Computed values

## HfVO4 in P-4m2
PBEsol results
remark: doubtful
mean distance to the nearest neighbour: 1.975 Å

## Cd₂SeTe in #160, biaxial ε∥ = -1.2%, (0001) plane
PBE results
volume: 32 Å³ per atom

## Ruddlesden-Popper Mn₂K₃F₇
PBE+U results
net magnetic moment: 0.0 μB per atom

## CdCaS₂O₈ in #38, under uniaxial strain of +2.4% in the [100] direction
LDA results
remark: doubtful
hole mass (harmonic mean over directions): 3.284 m_e

## SnTi₃ in #225
PBEsol results
density of states within about 0.2 eV of the Fermi level: 1.020 states/eV per atom
mean Fermi velocity: 1.979 10⁵ m/s
spin polarisation near the Fermi level: -28.54 %
largest spin moment on one atom: 0.803 μB

## Cd₂GeZnS₄ in #38, 6 GPa
PBE+D3(BJ) results
density of states within about 0.2 eV of the Fermi level: 0.114 states/eV per atom

## Ga₆PAs₂Sb₃ in #6
PET-MAD-S 1.6 (machine-learned potential) results
shear modulus (Hill average): 35.90 GPa
Young's modulus (Hill average): 89.12 GPa

## NaSnSb in P4/nmm
HSEsol results
theoretical band gap: 0.0 eV

## FeRh2Ni in P-6m2, on the lattice of FeCo2Ni
PBEsol results
mean distance to the nearest neighbour: 2.449 Å
mean distance from the Rh site to its 12 nearest neighbours: 2.464 Å

## WMoN₂ in #187, P6̄m2 site ordering, fraction of unlike pairs = 25%
WC results
density of states within about 0.4 eV of the Fermi level: 0.572 states/eV per atom

## Sn₂S₃Se, isolated sheet
PBE results
remark: doubtful
ionization potential: 6.5 eV

## AlFeLa₂O₆ in #123, 20 GPa
PBEsol results
density of states within about 0.2 eV of the Fermi level: 0.232 states/eV per atom
spin polarisation near the Fermi level: -56.35 %

## CoZnTe₂ in #47, in the unit cell of ZnMnTe₂
PBEsol results
theoretical band gap: 0.0 eV

## Hf₃S₄Se₂ in #8, biaxial ε∥ = +0.5%, (010) plane
PBE+D3(BJ) results
longest distance from S to its first shell of neighbours: 2.548 Å
strain normal to the (010) plane: -0.119 %

## BiK₂CPO₇ in #11, +4.5% [100] uniaxial strain, lateral dimensions fixed
PBEsol results
mean distance to the nearest neighbour: 1.709 Å
shortest distance from C to its first shell of neighbours: 1.250 Å
longest distance from C to its first shell of neighbours: 1.330 Å

## bcc elemental magnesium
r²SCAN+D3(BJ) results
volume: 22 Å³ per atom
observed: Mg (P63/mmc): volume 23.24 Å³/atom (diffraction)